Calculated properties

With HSE06 + spin-orbit coupling, we obtain for holes in monoclinic nickel diphosphide (space group C2/c) a Seebeck coefficient at 900 K and a carrier concentration of 1e+18 cm⁻³ of 658 μV/K, a Seebeck coefficient at 900 K and a carrier concentration of 1e+19 cm⁻³ of 500 μV/K, a Seebeck coefficient at 900 K and a carrier concentration of 1e+20 cm⁻³ of 311 μV/K and a Seebeck coefficient at 900 K and a carrier concentration of 1e+21 cm⁻³ of 161 μV/K.
Calculations on FeTa₄As (space group P4/mcc) with r²SCAN + spin-orbit coupling yield an orbital magnetic moment of iron with spins along c of 0.020 Bohr magnetons and a m_orb(Fe) for M ∥ [110] of 0.017 Bohr magnetons.
With r²SCAN+rVV10, we obtain for HgCu₂GeTe₂Se₂ (space group C2) a u_rms(Se) along a at 298 K of 0.105 angstrom, a root-mean-square displacement of selenium atoms along b at 298 K of 0.110 angstrom and a √⟨u_c²⟩ of Se at 298 K of 0.109 angstrom.
Calculations on Pt₂Ni₂ZrHf₂As₄ (space group Pm) with r2SCAN yield an elastic constant C15 of -5.0 GPa and an elastic constant C25 of -8.5 GPa.
With r²SCAN with HSE06's shift, we obtain for amorphous Ga₈Ge₁₃Sb₄₈Te₃₁ (remark: a learned potential made the glass; this method failed a lab check: Tauc gap, between like materials) a theoretical Tauc optical gap of 0.394 eV.
With r²SCAN + spin-orbit coupling, we obtain for n-type conduction in SnSb₂Te₄ (space group R3̄m) (remark: The undoped crystal's own electrons and holes change the coefficient by 10 μV/K or more up to 10¹⁸ per cm³ at 300 K, up to 10¹⁹ at 600 K and up to 10²⁰ at 900 K, and the second set's often at heavier doping and lower temperature too. Those values, of which some even have their sign reversed, hang on the gap, and on giving electrons and holes the same relaxation time. r2SCAN usually makes a gap too narrow. HSE06 gives these bands a gap of 0.12 eV) a maximum S²σ/τ at 300 K of 32 ×10¹⁰ W/(m K² s), a maximum S²σ/τ at 600 K of 88 ×10¹⁰ W/(m K² s) and a maximum S²σ/τ at 900 K of 130 ×10¹⁰ W/(m K² s).
Calculations on Fm-3m Pb(110) on P6322 SrTa4O11(10-12) with r²SCAN+rVV10 (remark: this method failed a lab check: work of separation) yield a work of separation of 0.55 J/m2.
Calculations on Sn₈Ba₃Li₄ (space group C2/m) with r²SCAN + spin-orbit coupling (remark: The undoped crystal's own electrons and holes change the coefficient by 10 μV/K or more up to 10²⁰ per cm³ at 300 K, up to 10²¹ at 600 K and up to 10²¹ at 900 K, and the second set's often at heavier doping and lower temperature too. Those values, of which some even have their sign reversed, hang on the overlap, and on giving electrons and holes the same relaxation time. r2SCAN can close a real gap. HSE06 gives these bands no gap) yield a S_undoped(300 K) with DOS scattering of -6 μV/K, a S_undoped(600 K) with DOS scattering of -14 μV/K and a S_undoped(900 K) with DOS scattering of -20 μV/K.
With r²SCAN + spin-orbit coupling, we obtain for CaInMoF6 (space group P-31c) a magnetocrystalline anisotropy K of 0.64 MJ/m³, a MAE of 0.66 meV per magnetic atom, a μ₀H_a of 7.7 T, a magnetic hardness parameter √(K/(μ₀M_s²)) of 4.27 and a theoretical limit of the magnetic energy product (BH)_max of 9 kJ/m³.
Calculations on FeS₂O₈ (space group P1̄) with r²SCAN+rVV10 yield an energy above hull (E_hull) of 79 meV atom⁻¹, a cohesive energy of the solid of 4.41 eV atom⁻¹ and a calculated density of 3.13 g/cm^3.
Calculations on Ti₂Te₂S (space group P2₁/m) with r2SCAN yield a Weiss constant θ of 54 K, a spin-wave exchange stiffness D of 1320 meV Å² and an exchange stiffness constant of 1.1 pJ/m.
With GW (G₀W₀@r²SCAN), we obtain for chalcopyrite copper gallium diselenide (space group I4̄2d) a theoretical Eg^dir of 1.34 eV, a theoretical band gap including spin-orbit coupling of 1.31 eV and a theoretical minimum vertical band gap in the presence of SOC of 1.31 eV. In experiments on CuGaSe2 (I-42d), the band gap is 1.6 eV and the band gap is 1.7 eV (chalcopyrite, 298 K).
With HSE06 + spin-orbit coupling, we obtain for holes in Pd₃Rb₂S₄ (space group Fmmm) a Seebeck coefficient at 300 K and a carrier concentration of 1e+18 cm⁻³ of 675 μV/K, a Seebeck coefficient at 300 K and a carrier concentration of 1e+19 cm⁻³ of 477 μV/K, a Seebeck coefficient at 300 K and a carrier concentration of 1e+20 cm⁻³ of 282 μV/K and a Seebeck coefficient at 300 K and a carrier concentration of 1e+21 cm⁻³ of 102 μV/K.
Calculations on the 193Ir Mössbauer spectrum of Ca2IrPd3Sb4 (space group P-4m2) with r2SCAN yield an Ir quadrupole splitting of -1.29 mm/s, an EFG Vzz (Ir) of -8.37 ×10²¹ V/m² and an Ir quadrupolar asymmetry parameter ηQ of 0.00.
With r²SCAN + spin-orbit coupling, we obtain for holes in CuZr₂Ge₄ (space group Cmcm) (remark: The undoped crystal's own electrons and holes change the coefficient by 10 μV/K or more up to 10²¹ per cm³ at 300 K, up to 10²¹ at 600 K and up to 10²¹ at 900 K, and the second set's often at heavier doping and lower temperature too. Those values hang on the overlap, and on giving electrons and holes the same relaxation time) a Seebeck coefficient at 600 K and a carrier concentration of 1e+18 cm⁻³ of 9 μV/K, a Seebeck coefficient at 600 K and a carrier concentration of 1e+19 cm⁻³ of 9 μV/K, a Seebeck coefficient at 600 K and a carrier concentration of 1e+20 cm⁻³ of 9 μV/K and a Seebeck coefficient at 600 K and a carrier concentration of 1e+21 cm⁻³ of 3 μV/K.
With G₀W₀@r²SCAN, plus r²SCAN's shift by spin-orbit coupling, we obtain for chalcopyrite AGSe (space group I4̄2d) (geometry optimized with r2SCAN) a theoretical band gap Eg of 1.6 eV. Experimentally, it has a band gap of 1.7 eV (optical absorption edge).
Calculations on a barium interstitial (Baᵢ) in Hf₃Ba₄O₁₀ (space group I4/mmm) (under the most favorable growth conditions for the defect) with r²SCAN with HSE06 band edges yield a defect formation energy with EF halfway between the VBM and CBM of 1.52 eV.
With r2SCAN, we obtain for CaMg5Au2 (space group Immm) an absolute value of the nuclear quadrupole coupling constant of gold of 115 MHz and a highest pure quadrupole resonance frequency of gold of 59.2 MHz.
With r²SCAN + spin-orbit coupling, we obtain for Pt₃Rh₂Ni₄ (space group C2/m) a magnetocrystalline anisotropy K of 1.78 MJ/m³, a MAE of 0.22 meV per magnetic atom, a μ₀H_a of 7.1 T, a magnetic hardness parameter √(K/(μ₀M_s²)) of 2.36 and a theoretical limit of the magnetic energy product (BH)_max of 80 kJ/m³.
Calculations on Bi₂AuSb₂ (space group C2/m) with r²SCAN+rVV10 yield an EFG Vzz (Au) of 9.17 ×10²¹ V/m², an Au quadrupolar asymmetry parameter ηQ of 1, an absolute value of the nuclear quadrupole coupling constant of gold of 121 MHz, a highest pure quadrupole resonance frequency of gold of 69.9 MHz and a Bi quadrupolar asymmetry parameter ηQ of 0.03.
Calculations on PtBa₃N (space group P2₁/m) with r²SCAN+rVV10 yield an ωp of 0.49 eV, a root-mean-square Fermi velocity of 1.96 ×10⁵ m/s, a ρ0 × λ of 449 ×10⁻¹⁶ Ω m², a minimum plasma frequency of 0.32 eV, a maximum plasma energy ħω_p of 0.68 eV and a ρ0λ along the best axis of 257 ×10⁻¹⁶ Ω m².
With r²SCAN+rVV10, we obtain for LuRh₂(110) (Fd3̄m) grown on In₂O₃(110) (Ia3̄) a dipole potential step across the interface of -0.13 eV.
With r2SCAN, we obtain for Sc4RuAg (space group P4/mmm) a Ru magnetic moment of 0.09 Bohr magnetons.
With r2SCAN, we obtain for Mn2FeIr (space group I-4m2) an energy above hull (E_hull) of 61 meV atom⁻¹.